Simulation summary

Q: What does PBEsol give for Al₃P₂As in Imm2 (biaxially strained by +1.5% in the (100) plane)?
A: The lattice constant a is 3.880 Å, the lattice constant b is 11.92 Å, the lattice constant c is 5.618 Å, the density is 2.784 g/cm³, the mean distance to the nearest neighbour is 2.398 Å and the shortest distance from P to its first shell of neighbours is 2.386 Å.

Q: What does HSE06 give for ZnCd₂Se₃ in P3m1 (-2% axial strain in the [0001] direction)?
A: The lattice constant a is 4.258 Å, the lattice constant c is 20.46 Å, the density is 5.447 g/cm³, the mean distance to the nearest neighbour is 2.554 Å, the shortest distance from Cd to its first shell of neighbours is 2.623 Å and the longest distance from Cd to its first shell of neighbours is 2.638 Å.

Q: What does r2SCAN give for Ta₂Mo in Cmcm?
A: The lattice constant a is 3.231 Å, the lattice constant b is 13.66 Å, the lattice constant c is 4.651 Å, the density is 14.81 g/cm³ and the mean distance to the nearest neighbour is 2.726 Å.

Q: What does r2SCAN give for CaCdAsH in P63mc (+1.5% uniaxial strain along [11-20])?
A: The lattice constant a is 4.354 Å, the lattice constant c is 9.835 Å, the density is 4.655 g/cm³, the mean distance to the nearest neighbour is 2.226 Å, the shortest distance from H to its first shell of neighbours is 1.848 Å and the longest distance from H to its first shell of neighbours is 1.848 Å.

Q: What does r2SCAN give for Y2Sc2Se3S in Pm (-1% biaxial strain in the (001) plane)?
A: The lattice constant a is 6.608 Å, the lattice constant b is 3.801 Å, the lattice constant c is 7.140 Å, the density is 5.227 g/cm³, the mean distance to the nearest neighbour is 2.672 Å and the shortest distance from Y to its first shell of neighbours is 2.743 Å.

Task: estimate the r2SCAN result for MoPt2-type VPt2 in Immm (-1% biaxial strain in the (001) plane).
Answer: lattice constant a 2.693 Å, lattice constant b 3.757 Å, lattice constant c 8.450 Å, density 17.14 g/cm³, mean distance to the nearest neighbour 2.675 Å and shortest distance from Pt to its first shell of neighbours 2.675 Å
Measurements on VPt2 (Immm) find a = 2.724 Å (X-ray powder diffraction, on the paper's own axes).

Task: estimate the r2SCAN result for ScCoC2 in Amm2.
Answer: lattice constant a 3.250 Å, lattice constant b 4.422 Å, lattice constant c 5.801 Å, density 5.096 g/cm³, mean distance to the nearest neighbour 1.776 Å and mean distance from Sc to its 14 nearest neighbours 2.629 Å

Task: estimate the r2SCAN result for CsRbTe in P4/nmm (biaxially strained by -1.5% in the (001) plane).
Answer: lattice constant a 6.094 Å, lattice constant c 8.886 Å, density 3.482 g/cm³, mean distance to the nearest neighbour 3.748 Å, shortest distance from Rb to its first shell of neighbours 3.701 Å and longest distance from Rb to its first shell of neighbours 3.701 Å

Task: estimate the r2SCAN result for GaAl2P2Sb in I-4m2 (at 3 GPa).
Answer: lattice constant a 3.975 Å, lattice constant c 16.95 Å, density 3.812 g/cm³, mean distance to the nearest neighbour 2.406 Å, shortest distance from Ga to its first shell of neighbours 2.378 Å and longest distance from Ga to its first shell of neighbours 2.378 Å

Q: What does HSE06 give for RbClF in I4/mmm?
A: The lattice constant a is 4.022 Å, the lattice constant c is 19.08 Å, the density is 3.010 g/cm³, the mean distance to the nearest neighbour is 2.431 Å and the mean distance from Rb to its 5 nearest neighbours is 2.839 Å.

Q: What does PBEsol give for Ti₃MoC₄ in R3̄m?
A: The lattice constant a is 3.034 Å, the lattice constant c is 29.91 Å, the density is 6.011 g/cm³ and the mean distance to the nearest neighbour is 2.147 Å.

Q: What does r2SCAN give for CsBr in P63/mmc?
A: The lattice constant a is 5.039 Å, the lattice constant c is 8.880 Å, the density is 3.620 g/cm³, the mean distance to the nearest neighbour is 3.659 Å and the mean distance from Br to its 6 nearest neighbours is 3.659 Å.
In experiments on CsBr (CsCl type, Pm-3m), the density is 4.4 g/cm³.